DFT results

According to PBE0-1/3, orthorhombic Al3 As1 Ga1 Sb3 (Pmm2, orthorhombic) (+1.5% biaxial strain in the (100) plane, other dimensions held) has a calculated Eg^dir of 2.263 eV, a strain energy per atom of 5.763 meV/atom and an average in-plane stress (tensile positive) of 2.183 GPa. According to r²SCAN, tetragonal intermetallic Nb2Pt (I4/mcm, tetragonal) has a mass density of 11.90 g/cc, an avg. NN distance rNN of 2.702 Å, a unit-cell parameter a of 6.391 Å, a length of lattice vector c of 5.204 Å and a Pt-site bond length averaged over the 10 nearest neighbours of 2.721 Å. At the r²SCAN level, trigonal C1 N5 Zr6 (P-31m, trigonal) shows a formation energy from the elements of -1.74 eV atom⁻¹. According to r²SCAN+D3(BJ), monoclinic SrZnPtO4 (strontium zinc platinum oxide) (P2/m, monoclinic) has an average electron effective mass of 1.19 mₑ. According to r²SCAN, MgYAu2Hg2 (P-3m1) has a V/N of 21.3 Å3/atom. According to HSE, orthorhombic intermetallic NiGa (Cmcm, orthorhombic) (on the lattice of NbGa) has a min. optical phonon freq. at Γ (imag. as negative) of 45.87 cm⁻¹. According to r²SCAN, ZrRh2Ga (Immm) has a V/N of 15.5 Å3/atom. At the rev-vdW-DF2 level, cubic SrHfF6 (strontium hafnium fluoride) (Fm-3m, cubic) (started as R-3) shows a V/N of 21.8 Å3/atom. As measured, SrHfF6 (P21/c) has a volume of 15.94 Å³/atom (293 K, diffraction). According to HSE, ZrTaSi (I4/mmm) has an elastic tensor component C33 of 343.4 GPa, an elastic tensor component C44 of 98.74 GPa and a Voigt-Reuss-Hill Poisson ratio ν_VRH of 0.302. According to r²SCAN+D4, In2Se2BrI (Cm) has an average electron effective mass of 0.21 mₑ. According to HSE, MgIn2HfO6 (R3) (-1.5% uniaxial strain along [11-20]) has a calculated electronic band gap of 4.26 eV. According to PET-OMat-S (machine-learned potential), RuNi3Ge2 (P4mm) has a V/N of 12.9 Å3/atom. At the GGA-PBEsol level, orthorhombic YSc2InN4 (yttrium scandium indium nitride) (Pmmm, orthorhombic) shows a ΘD (elastic) of 639.8 K. At the PET-OMat-S+D3(BJ) (machine-learned potential) level, tetragonal AgZn2InSe4 (silver zinc indium selenide) (I-42m, tetragonal) (-4.5% biaxial strain in the (001) plane) shows a V/N of 24.3 Å3/atom. At the PET-OMat-S (machine-learned potential) level, monoclinic Bi1 La1 Na2 S1 Te3 (Pm, monoclinic) shows a G_VRH of 13.66 GPa, an E_Hill of 34.81 GPa, an ω_max(Γ) of the simulation cell of 206.8 cm⁻¹, an excess enthalpy over a mechanical mixture of P2/m Na2LaBiTe4 and P2/m Na2LaBiS4 of 3.363 meV/atom, a Voigt-Reuss-Hill Poisson ratio ν_VRH of 0.274 and a vL (polycrystal) of 2.906 km s⁻¹. At the GGA-PBEsol level, tetragonal intermetallic Ni2PtMn (P4/mmm, tetragonal) (on the lattice of Ni2PtPd) shows a magnetization M of 1.21 μB per atom. According to SevenNet-l3i5 (machine-learned potential), tetragonal LiZn2GaO4 (lithium zinc gallium oxide) (I-42m, tetragonal) has an elastic tensor component C44 of 67.73 GPa, a Voigt-Reuss-Hill Poisson ratio ν_VRH of 0.330, a vL (polycrystal) of 5.843 km s⁻¹, a speed of sound (shear waves, polycrystal) of 2.946 km s⁻¹ and a ΘD (elastic) of 431.5 K. According to GGA-PBEsol, monoclinic Au1 Cl2 Cs4 H1 (P2/m, monoclinic) (+1.5% uniaxial strain along [010], other dimensions held) has a min. optical phonon freq. at Γ (imag. as negative) of 24.05 cm⁻¹. At the HSE06+D3(BJ) level, trigonal S5 Se1 V3 (P3m1, trigonal) shows a V/N of 16.6 Å3/atom. According to r²SCAN, hexagonal BaSr5O6 (barium strontium oxide) (P-62m, hexagonal) has a V/N of 17.5 Å3/atom. According to r²SCAN, cubic ordered Ga0.75Al0.25Sb (P-43m, cubic) (at 4 GPa) has a V/N of 27.2 Å3/atom. At the r²SCAN level, In4B2As3Sb3 (P3m1) (remark: doubtful) shows a D(E) averaged from about 0.4 eV below to about 0.4 eV above EF of 0.152 states/eV per atom. At the r²SCAN-L level, orthorhombic intermetallic CaMgAuAl (Cmc21, orthorhombic) shows a D(E) averaged from about 0.2 eV below to about 0.2 eV above EF of 0.428 states/eV per atom. At the RPA@r²SCAN level, rhombohedral H6 K2 O6 Pb1 (R-3, rhombohedral) shows a formation energy from the elements of -1.25 eV atom⁻¹. According to HSE, orthorhombic ordered Hf0.5Ti0.5Te2 (Imm2, orthorhombic) (remark: doubtful: the cell's symmetry or starting geometry may have kept it from a lower structure) has a calculated electronic band gap of 0.00 eV. According to HSE, triclinic Cd1 Hg5 S2 Se4 (P1, triclinic) (+1% biaxial strain in the (001) plane) has a calculated electronic band gap of 0.21 eV. At the r²SCAN+D4 level, CsGaPH (P3m1) shows a calculated Eg^dir of 1.887 eV. According to B3PW91, KNaTeBr6 (P312) has a calculated Eg^dir of 3.726 eV. At the r²SCAN level, rhombohedral Ba2AuN (barium gold nitride) (R3m, rhombohedral) shows a calculated Eg^dir of 1.063 eV. According to WC, tetragonal intermetallic MnInAl2 (I4/mmm, tetragonal) has a D(E) averaged from about 0.2 eV below to about 0.2 eV above EF of 0.369 states/eV per atom, a mean magnitude of the group velocity on the Fermi surface of 3.668 10⁵ m/s, a spin polarization ratio near the Fermi energy of 58.09 % and a largest local magnetic moment (spin contribution) of 2.123 μ_B. At the GGA-PBEsol level, triclinic intermetallic BaSrPd4Sn4 (P-1, triclinic) shows a D(E) averaged from about 0.4 eV below to about 0.4 eV above EF of 0.484 states/eV per atom, an ω_max(Γ) of the simulation cell of 193.9 cm⁻¹ and an excess enthalpy over a mechanical mixture of C2/m BaPd2Sn2 and C2/m SrPd2Sn2 of 2.733 meV/atom. According to r²SCAN, monoclinic CsRb2Ir3S6 (cesium rubidium iridium sulfide) (Cm, monoclinic) (+1% biaxial strain in the (001) plane) has a strain energy per atom of 2.514 meV/atom and an average in-plane stress (tensile positive) of 1.836 GPa.